Simulation summary

Task: estimate the PBE result for CsCl-type TiRu.
Answer: volume 15 Å³/atom
In experiments on it, the volume is 14.42 Å³/atom (diffraction).